Calculated properties

With HSEsol, we obtain for Ba2TiSe4 in P21/m a cell volume per atom of 30.4 Å³ per atom.
With r2SCAN, we obtain for Nb4O13Sr4Ta2 in I4/mmm, tetragonal (non-spin-polarized) a cell volume per atom of 13.5 Å³ per atom.
With r2SCAN, we obtain for Hg2Mo2O7 in P-1, triclinic a cell volume per atom of 15.1 Å³ per atom.
Calculations on CdMg2S3 in Cmc21, orthorhombic with r2SCAN yield a cell volume per atom of 23.4 Å³ per atom.
Calculations on Ge3La4Sb in Cmmm, orthorhombic with r2SCAN yield a cell volume per atom of 31.8 Å³ per atom.
Calculations on In3BiTe in P3m1 with r²SCAN+rVV10 yield a cell volume per atom of 35.1 Å³ per atom.
With r2SCAN, we obtain for B2Ba2MgO6 in R-3m, rhombohedral a cell volume per atom of 12.4 Å³ per atom. When B2Ba2MgO6 (R-3m) is measured, the volume is 12.38 Å³/atom (diffraction).
Calculations on Cu2MoO4 in I41/amd, tetragonal with HSEsol yield a cell volume per atom of 14.8 Å³ per atom.
With r2SCAN, we obtain for Al2Hf5N3 in R-3m, rhombohedral a cell volume per atom of 14.8 Å³ per atom.
Calculations on Ga4SiC4 in P63mc with r2SCAN yield a cell volume per atom of 11.9 Å³ per atom.
Calculations on Ge8RuSn23Te32 in Cm, monoclinic with r²SCAN+rVV10 yield a cell volume per atom of 30.6 Å³ per atom.
Calculations on As2GdPd3 in C2/m, monoclinic with r2SCAN yield a cell volume per atom of 17.9 Å³ per atom.
Calculations on Ce2Mg6Si3 in P-62m, hexagonal with r2SCAN yield a cell volume per atom of 22.8 Å³ per atom.
With r2SCAN, we obtain for BiO6VZn2 in P-1, triclinic a cell volume per atom of 13.0 Å³ per atom.
Calculations on S4SiSr2 in P21/m, monoclinic with r²SCAN+rVV10 yield a cell volume per atom of 24.1 Å³ per atom.
With r2SCAN, we obtain for ReTe8Se7O32 in P1 a cell volume per atom of 15.8 Å³ per atom.
Calculations on BiLa3Te2 in Cmmm, orthorhombic with r2SCAN yield a cell volume per atom of 35.1 Å³ per atom.
With r2SCAN, we obtain for TaPt2Cu in Pmmn a cell volume per atom of 14.8 Å³ per atom.
Calculations on F5MoSn in C2/c, monoclinic with r²SCAN+U yield a cell volume per atom of 15.2 Å³ per atom.
Calculations on MnTi15S32 in Cm with r2SCAN yield a cell volume per atom of 19.6 Å³ per atom.
With HSE06+D3, we obtain for BaCu2Se2 in Pnma, orthorhombic a cell volume per atom of 20.6 Å³ per atom. In the lab, BaCu2Se2 (Pnma) shows a volume of 21.78 Å³/atom (diffraction).
With r2SCAN, we obtain for Ga2Sc3Tc in P-3m1, trigonal a cell volume per atom of 18.0 Å³ per atom.
With r2SCAN, we obtain for FeNi6Ti in P4/mmm, tetragonal a cell volume per atom of 11.1 Å³ per atom.
Calculations on Al11Ti5 in I-4m2, tetragonal with r2SCAN yield a cell volume per atom of 15.7 Å³ per atom.
Calculations on CaAgBi in P63mc with r2SCAN yield a cell volume per atom of 26.6 Å³ per atom.
Calculations on SbTe3Th4 in P4/mmm, tetragonal with r2SCAN yield a cell volume per atom of 28.8 Å³ per atom.
Calculations on Tc3Al2Si4 in C2 with r2SCAN yield a cell volume per atom of 13.2 Å³ per atom.
With r2SCAN, we obtain for ScMg3Au2 in Pmc21 a cell volume per atom of 19.8 Å³ per atom.
With r2SCAN, we obtain for Be7Cd16O24Rh in P1, triclinic a cell volume per atom of 12.4 Å³ per atom.
Calculations on CaSrZn in P4/nmm, tetragonal with r2SCAN yield a cell volume per atom of 33.7 Å³ per atom.
Calculations on Gd2Ni2Zn in Immm with r2SCAN yield a cell volume per atom of 18.5 Å³ per atom.
With r²SCAN+rVV10, we obtain for AlHf4In5 in P4/m, tetragonal a cell volume per atom of 20.7 Å³ per atom.